CoSrS2O8 (space group C2/m) by r2SCAN → volume 13.0 Å³ per atom
HgGa2Se4 (space group P-42m) by HSE06 → calculated band gap 1.55 eV [measured: HgGa2Se4 (I-4): band gap 1.93 eV (a direct gap, at an unstated temperature)]
ZrYB4 (space group P6/mmm) by r2SCAN+rVV10 → density of states within about 0.2 eV of the Fermi level 0.222 states/eV per atom, Drude plasma energy (mean over directions) 5.280 eV, Drude plasma energy (in the basal plane) 5.490 eV, Drude plasma energy (along c) 4.833 eV, resistivity times mean free path, ρλ (mean over directions) 13.06 10⁻¹⁶ Ω m², resistivity times mean free path, ρλ (in the basal plane) 11.97 10⁻¹⁶ Ω m²
Zr3SrBa2O9 (space group P6_3/mmc) by HSE06 → volume 15.1 Å³ per atom